Calculated properties

DFT (r2SCAN) run on Ca₄OCl₆ (P6₃mc) finished: computed Eg = 6.1 eV
DFT (r2SCAN) run on CuMgO₂ (copper magnesium oxide) (Cmme) finished: computed Eg = 0.5 eV
r2SCAN+rVV10 run on γ-germanium monoselenide finished: computed Eg = 0.1 eV; vs experiment: GeSe (P63mc): optical gap 0.5 eV (nanostructure, doped, 295 K, synchrotron FTIR absorbance)
DFT (r2SCAN) run on Y2GeWO8 (I-4) finished: computed Eg = 3.5 eV